Formula & Space group & System & Method & Remark & Theoretical VBM–CBM gap [eV] & measured \\
\hline
TiNiGe half-Heusler & - & - & GGA-PBEsol & - & 0.65 & - \\
rock-salt CaS & Fm$\bar{3}$m, no. 225 & at a pressure of 6 GPa & HSE & - & 3.40 & CaS (Fm-3m) at ambient pressure: band gap = 4.4 eV (indirect) \\
LiOH & R3m & -4.5% uniaxial strain along [0001], other dimensions held & GW (G0W0 from PBE) & - & 7.85 & - \\
TiSTe & P3m1, no. 156 & - & GGA-PBE & - & 0.00 & - \\
cubic SrTiO3 & Pm-3m & +0.8% uniaxial strain along [110] & GW (G0W0 from PBE) & - & 3.27 & unstrained SrTiO3 (perovskite, Pm-3m): band gap = 3.3 eV \\
AgBiO$_{2}$ & C2/m, no. 12 & +1.2% [001] uniaxial strain & DFT-LDA & - & 0.81 & - \\
SnGeSb$_{2}$Te$_{5}$ & R3m, no. 160 & - & HSE03 & - & 0.21 & - \\
CuSO$_{3}$ & P2$_{1}$/m, no. 11 & with the lattice vectors of AgSO$_{3}$ & PBE+D3(BJ) & - & 0.35 & - \\
AuBr & - & freestanding sheet & PBE0@PBE & - & 3.78 & - \\
In$_{2}$S$_{3}$ & R$\bar{3}$m, no. 166 & +1% [1$\bar{1}$00] uniaxial strain & HSE06@PBE & - & 1.18 & unstrained In2S3 (β, I41/amd): band gap = 2.0 eV \\
SrC$_{2}$N$_{2}$Te$_{2}$ & C2/c, no. 15 & - & GGA-PBE & - & 2.25 & - \\
ReMo$_{2}$TiS$_{8}$ & P$\bar{6}$m2 & [11$\bar{2}$0]–[1$\bar{1}$00] shear strain: +3% & optB88-vdW & - & 0.00 & - \\
ordered Hf$_{0.5}$Zr$_{0.5}$Se$_{2}$ & - & freestanding sheet, isotropic in-plane strain of +3% & HSE06@PBE & - & 1.59 & - \\
Bi$_{2}$FeAlO$_{6}$ & R3, no. 146 & - & SCAN & not the ground state & 1.69 & - \\
YLuSi$_{2}$O$_{7}$ & C2/m, no. 12 & - & BLYP & - & 4.96 & - \\
PbSe & - & freestanding sheet & HSE & - & 2.56 & - \\
Zr$_{3}$GeO$_{8}$ & Amm2, no. 38 & - & GW (G0W0 from PBE) & - & 4.27 & - \\
ordered Sn$_{0.5}$Ge$_{2.5}$N$_{4}$ & F$\bar{4}$3m, no. 216 & - & WC & - & 1.30 & - \\
BaSrHf2O6 & P4/mmm & -2% biaxial strain in the (001) plane & HSE06@PBE & - & 5.37 & - \\
ZrS$_{2}$ & - & freestanding sheet & GFN1-xTB (tight binding) & - & 1.08 & - \\
monoclinic HfO2 & P21/c & - & mBJ & - & 5.68 & band gap = 5.7 eV (monoclinic) \\
ordered In$_{0.25}$Ga$_{0.25}$Al$_{0.5}$P & P3m1, no. 156 & (0001) plane strained biaxially by +3% & DFT-LDA & - & 0.77 & - \\
ordered Cd$_{0.5}$Zn$_{0.5}$Se$_{0.5}$Te$_{0.5}$ & P3m1, no. 156 & - & B3PW91 & - & 0.96 & - \\
Li$_{2}$ZnTiH$_{8}$ & P$\bar{1}$, no. 2 & +1.5% [001] uniaxial strain & GGA-PBE & - & 1.25 & - \\
ordered CdSn$_{0.5}$Si$_{0.5}$O$_{3}$ & R3, no. 146 & - & PBE0@PBE & - & 3.96 & - \\
3C-AlN & - & (110) plane strained biaxially by +1.6% & GW (G0W0 from PBE) & - & 4.54 & unstrained AlN (zincblende, F-43m): band gap = 5.34 eV \\
TlBr & Pm-3m & on the lattice of TlCl & HSE06@PBE & - & 1.78 & unstrained TlBr (CsCl type, Pm-3m): band gap = 2.68 eV (indirect) \\
TiCrN$_{2}$ & P3m1, no. 156 & +0.75% [0001] uniaxial strain & vdW-DF-cx & - & 0.00 & - \\
Be$_{3}$ZnO$_{4}$ & I$\bar{4}$2m, no. 121 & (001) plane strained biaxially by +1.5% & r2SCAN+D3(BJ) & - & 5.14 & - \\
Cs$_{2}$PbSnBr$_{6}$ & P4/mmm, no. 123 & (110) plane strained biaxially by +1.2% & GLLB-SC & - & 2.12 & - \\
ordered Cs$_{0.5}$K$_{0.5}$Cl & R$\bar{3}$m, no. 166 & at a pressure of 2 GPa & GW (G0W0 from PBE) & - & 7.89 & - \\
MgO$_{2}$ & Pa$\bar{3}$, no. 205 & (110) plane strained biaxially by +0.5% & HSE06@PBE & - & 6.55 & MgO2 (Pa-3): optical gap = 4.41 eV (nanostructure, UV-Vis absorption) \\